Computed values

1. PbSi2 [#156], at the lattice parameters of SnSi2: GGA-PBEsol nearest-neighbor distance averaged over all atoms 2.426 Å, average distance from the Pb site to its 4 nearest neighbors 2.614 Å
2. NbTa2Fe3 [#123]: GGA-PBEsol electronic DOS in a window of about ±0.2 eV centered on the Fermi energy 0.806 states/eV per atom, spin polarization P close to the Fermi level 62.65 %, Voigt–Reuss–Hill shear modulus 68.51 GPa, isotropic Young's modulus in the Voigt–Reuss–Hill (VRH) scheme 187.2 GPa, elastic stiffness c11 337.3 GPa, elastic stiffness c12 181.3 GPa
3. NiSiP2 [#115], under biaxial strain of +1% in the (001) plane: PBEsol+DMFT highest long-lived on-site d-electron moment in the paramagnetic (PM) phase 0.094 Bohr magnetons, largest unscreened (instantaneous) d-shell local moment 1.023 Bohr magnetons, ratio of the quasiparticle effective mass to the band mass 1.234
4. HfTiN2O [I4mm]: MS-B86bl enthalpy of formation -1.99 eV/atom
5. Ti2RhAl5 [C2/m]: GGA-PBEsol Debye temperature ΘD from the average sound velocity 485.6 K
6. Sc4Ta2O11 [#2]: GW (G0W0@r2SCAN) calculated VBM–CBM gap 5.43 eV
7. cubic CsPbBr3 [Pm-3m], -4.5% uniaxial strain along [001], other dimensions held: r²SCAN directional harmonic mean hole mass ⟨1/mh*⟩⁻¹ 0.148 m₀, E_strain 16.09 meV atom⁻¹, uniaxial tensile stress (negative in compression) -2.933 GPa; vs observed: unstrained CsPbBr3 (Pnma): hole mass 0.24 m_e (single crystal, angle-resolved photoelectron spectroscopy)
8. HfVSb [I4/mmm]: r²SCAN compression modulus 132 GPa
9. Cd3PtAu2 [#123]: GGA-PBEsol frequency of the lowest Γ-point optical mode (negative values denote imaginary frequencies) 47.26 cm-1
10. Ga2BPAs2 [#44], under biaxial strain of +3% in the (001) plane: HSE mean atomic volume 19.2 Å³/atom
11. Rb2CuAuCl2Br4 [#139], 1.5 GPa: PBE0 (remark: doubtful) calculated VBM–CBM gap 1.51 eV
12. Ba2CdIn7 [#115]: PET-OMat-S (machine-learned potential) enthalpy of formation -0.37 eV/atom
13. HfVCr2N2 [Amm2], on the lattice of HfVMo2N2: GGA-PBEsol total magnetic moment per atom 0.48 Bohr magnetons per atom
14. Y3O4Br [#123]: BLYP (remark: without LO-TO splitting) highest-frequency Γ mode without LO–TO splitting 529 cm-1
15. Ta2W3Mo2 [R-3m]: WC calculated VBM–CBM gap 0.00 eV
16. bismuth(III) sulfide (Bi2S3) [#167]: r²SCAN Voigt–Reuss–Hill shear modulus 9.45 GPa, isotropic Young's modulus in the Voigt–Reuss–Hill (VRH) scheme 26.68 GPa, elastic stiffness c11 56.59 GPa, elastic stiffness c12 47.97 GPa, elastic stiffness c13 44.50 GPa; vs observed: Bi2S3 (Pnma): Young's modulus 41.5 GPa
17. WMoIr2Ru4 [Amm2], on the lattice of WMoIr2Co4: HSE electronic DOS in a window of about ±0.2 eV centered on the Fermi energy 0.345 states/eV per atom
18. Li3AuS2 [#155]: HSE calculated VBM–CBM gap 3.87 eV
19. NbCoCu4 [#216]: HSE (remark: doubtful: a missing or small moment may come from starting with too little spin, or none) frequency of the lowest Γ-point optical mode (negative values denote imaginary frequencies) 63.50 cm-1
20. CaPdP [#194], under biaxial strain of +2% in the (10-10) plane: rMS-RPBEl electronic DOS in a window of about ±0.2 eV centered on the Fermi energy 0.526 states/eV per atom, E_strain 6.884 meV atom⁻¹, mean in-plane stress σ∥ (positive = tensile) 2.579 GPa
21. Au2Cu [Cmmm]: r²SCAN spectral reflectance at 589 nm 67.44 %, n(589 nm) 1.185, Im(ñ) at 589 nm 3.128, n(193 nm) 1.408, Im(ñ) at 193 nm 1.494
22. RaIrPtO6 [#162]: GGA-PBEsol volumetric mass density 8.416 g/cc, nearest-neighbor distance averaged over all atoms 2.046 Å, lattice parameter along the a axis 5.324 Å, c-axis length 11.40 Å
23. Nb5MoSi2 [P-4m2]: PET-OMat-S (machine-learned potential) enthalpy of formation -0.36 eV/atom
24. CdZnSeTe [#9]: r²SCAN calculated VBM–CBM gap 1.28 eV
25. La4CoNi3O10 [#2]: r²SCAN enthalpy of formation -2.53 eV/atom
26. BaCrF6 [#166], FM spin arrangement: DFT-LDA total magnetic moment per atom 0.25 Bohr magnetons per atom
27. BeAu2SiTeSe3 [#1]: DSH calculated VBM–CBM gap 1.87 eV
28. Zr3VO [#63], FM spin arrangement: r²SCAN electronic DOS in a window of about ±0.2 eV centered on the Fermi energy 0.625 states/eV per atom, spin polarization P close to the Fermi level -15.47 %, maximum local spin moment 1.969 Bohr magnetons
29. NpCuTe2 [P21/c]: GGA-PBEsol mean atomic volume 23.6 Å³/atom
30. Sc4Pd3 [#166]: GGA-PBEsol compression modulus 99 GPa
31. Cd3SSe2 [#156], +3.6% [0001] uniaxial strain, lateral dimensions fixed: GGA-PBEsol E_strain 8.809 meV atom⁻¹, uniaxial tensile stress (negative in compression) 3.056 GPa
32. spinel cadmium aluminate [#227], 4 GPa: r²SCAN electron effective mass m* 0.34 m₀